Simulation summary

Within r2SCAN, a substitutional Ge impurity at the As site (GeAs) in Co2AsO4Cl [P21/m, monoclinic] (1 in 4) is found to have a substitution energy E_sub of -0.3 eV.

Within HSE06, the Mg3Bi2 (0001) surface [R-3c, rhombohedral] (17.2 Å film) is found to have a computed direct band gap of 0.743 eV.

Within r2SCAN+D3(BJ)-ATM, a neutral Ag vacancy (site 1 of 2) in CaAg2TeSe4 [Imma] (32-atom cell, from the pure elements) (remark: doubtful: it includes the strain energy of another functional's geometry) is found to have a formation enthalpy of 0.7 eV.

SrAu2SiSe4 [I222, orthorhombic] was studied in WC, where its conduction-band effective mass equals 0.25 m_0.

Within r2SCAN, the (110) surface of rock-salt GaN [Fm-3m] (7.5 Å film) is found to have an E_surf of 2.2 J/m2.

Within HSE06, the Sc4Cu2ZnAl (11-20) surface [R-3m, rhombohedral] (11.6 Å film) is found to have a work function φ of 3.8 eV.

Within PBEsol+SOC, the TaCo2Ni (100) surface [I-4m2, tetragonal] (3.6 Å film) is found to have a net magnetic moment μ of 0.3 Bohr magnetons per atom.

URhAl [P-62m, hexagonal] was studied in PBEsol, where its lattice constant a equals 6.710 Å and its unit-cell edge length c equals 4.135 Å. Experiment gives it a = 6.965 Å.

the Rb2MgZn2Se4 (010) surface [C2/m, monoclinic] (8.0 Å film) was studied in r2SCAN, where its E_surf equals 0.5 J/m2.

Within PBEsol, the AgAl6 (11-20) surface [R-3m, rhombohedral] (7.2 Å film) is found to have a computed band gap Eg of 0.0 eV.

Within HSE06, Sr substituting for K in KLaO2 [P63/mmc] (1 in 8) (remark: doubtful: it includes the strain energy of another functional's geometry) is found to have a substitution energy E_sub of 0.7 eV.

PdNi2Al3 [P4/mmm, tetragonal] was studied in optB86b-vdW, where its DOS near EF (about ±0.2 eV) equals 0.389 states/eV per atom.

MgScZr2 [P4mm, tetragonal] was studied in PET-MAD-S 1.6 (machine-learned potential), where its volume per atom equals 24 Å³ per atom.

Within r2SCAN, a (010) film of Sr4RhAg (about 14 Å thick (on the ordered crystal's own axes), with La for the outermost Sr) is found to have a computed band gap Eg of 0.0 eV.

Within PBEsol, the Ti3ZnN (10-10) surface [P63/mmc, hexagonal] (14.7 Å film) is found to have a DOS near EF (about ±0.2 eV) of 0.686 states/eV per atom.

Ca4Ga2Al [R-3m, rhombohedral] was studied in PBEsol, where its formation enthalpy equals -0.3 eV per atom.